Computed values

Compound & Symmetry & System & Functional & V/N [Å^3/atom] & experimental value \\
\hline
ZrNbRuN$_{3}$ & No. 182 & - & DFT (r2SCAN) & 11.0 & - \\
strontium dioxide & No. 63 & +2.25% uniaxial strain along [001] & DFT (r2SCAN) & 17.6 & unstrained SrO2 (I4/mmm): volume = 13.76 Å³/atom (diffraction) \\
ordered BCl$_{0.5}$Br$_{2.5}$ & No. 6 & at 8 GPa & vdW-DF & 22.8 & - \\
BaScPt$_{2}$Zn & No. 119 & - & r2SCAN+SOC & 22.2 & - \\
Rb$_{2}$LiIrF$_{6}$ & No. 225 & - & DFT (PBEsol) & 13.9 & - \\
BC8 germanium & - & - & DFT (r2SCAN) & 21.1 & Ge (Fd-3m): volume = 22.63 Å³/atom (298 K, diffraction) \\
ZrGe$_{5}$Ta$_{2}$C$_{2}$ & No. 139 & - & hybrid DFT (HSE06) & 15.7 & - \\
YScF$_{6}$ & No. 225 & - & PET-MAD-S 1.6 (machine-learned potential) & 18.4 & - \\
KAgZnS$_{2}$ & No. 13 & - & DFT (LDA) & 22.3 & - \\
TaRuAs & No. 216 & - & MS2 & 17.2 & - \\
lead hafnium oxide & No. 160 & - & MACE-MPA-0 (machine-learned potential) & 14.7 & PbHfO3 (Pbam): volume = 14.10 Å³/atom (100 K, diffraction) \\
Ag2CdGeTe2Se2 & C2 & -1.5% biaxial strain in the (100) plane & DFT (LDA) & 27.8 & - \\
Ti6Ga2BC & Fm-3m & - & rVV10 & 15.0 & - \\
TaW$_{2}$Ru & No. 6 & - & hybrid DFT (HSE06) & 15.7 & - \\
BaAu$_{2}$GaGe & No. 119 & -0.75% biaxial strain in the (110) plane & SevenNet-0 (machine-learned potential) & 23.9 & - \\
HfSe & P-6m2 & - & DFT (PBEsol) & 18.8 & - \\